{"compound": "InAlO₃", "space_group": "R3m, no. 160", "method": "PBEsol", "remark": "doubtful", "hole effective mass (harmonic mean over directions) [m0]": 1.462}
{"compound": "Na3As-type Na₃Sb", "method": "PET-OMat-S (machine-learned potential)", "lowest zone-centre optic mode frequency (negative when imaginary) [cm-1]": 41.35}
{"compound": "GaAl2", "space_group": "I4/mmm", "system": "at 4 GPa", "method": "PBEsol", "V/N [Å³/atom]": 16}
{"compound": "ordered ZnS₀.₅Se₀.₅", "space_group": "P4̄m2, no. 115", "method": "GW (G₀W₀@PBE)", "calculated Eg^dir [eV]": 2.534}
{"compound": "RuCoNiSi₆", "space_group": "P3m1, no. 156", "method": "AM05", "mean density of states in a window of roughly ±0.2 eV centred on EF [states/eV per atom]": 0.361}
{"compound": "CuSiSb₂", "space_group": "P4/mmm, no. 123", "system": "at p = 6 GPa", "method": "PBE", "remark": "doubtful", "Fermi velocity averaged over the Fermi surface [10⁵ m/s]": 10.45}
{"compound": "Li₂NbOsO₆", "space_group": "R3, no. 146", "method": "r²SCAN", "net magnetic moment μ [μ_B/atom]": 0.3}
{"compound": "alpha-quartz SiO₂", "method": "MACE-MPA-0 (machine-learned potential)", "ΔE relative to Cmce [meV atom⁻¹]": 0.930}
{"compound": "Ga2SiO5", "space_group": "Pnnm", "system": "+1% biaxial strain in the (010) plane", "method": "PBE", "largest O–ligand distance in the first coordination shell [Å]": 1.916, "strain perpendicular to the (010) plane [%]": -0.819}
{"compound": "Ba2ZnS3", "space_group": "P-6", "method": "SevenNet-0 (machine-learned potential)", "E_form [eV per atom]": -1.5}
{"compound": "ZrCrO₅", "space_group": "Pm, no. 6", "method": "PBEsol", "ρ [g/cc]": 4.348, "average nearest-neighbor distance [Å]": 1.795, "cell parameter a [Å]": 3.902, "b [Å]": 3.567, "unit-cell edge length c [Å]": 6.170, "conventional unit cell angle β [°]": 96.91}
{"compound": "VS", "space_group": "Fm3̄m, no. 225", "method": "PBEsol", "remark": "not the ground state", "net magnetic moment μ [μ_B/atom]": 0.8}
{"compound": "Ga4PAs2Sb", "space_group": "Pmm2", "method": "MACE-MPA-0 (machine-learned potential)", "compression modulus [GPa]": 61}
{"compound": "Sr3Ti2HfO9", "space_group": "P4/mmm", "system": "+0.75% biaxial strain in the (001) plane", "method": "PBE", "strain energy per atom [meV atom⁻¹]": 1.450, "mean biaxial stress (tension positive) [GPa]": 2.610}
{"compound": "Sr₂SnZrO₆", "space_group": "P4/mmm, no. 123", "system": "at p = 12 GPa", "method": "PBE", "calculated Eg^dir [eV]": 4.643}
{"compound": "GaPO4", "space_group": "I-4", "system": "on the lattice of AlPO4", "method": "HSE06", "calculated energy band gap [eV]": 6.5, "experimental value": "unstrained GaPO4 (P3121): band gap = 7.1 eV"}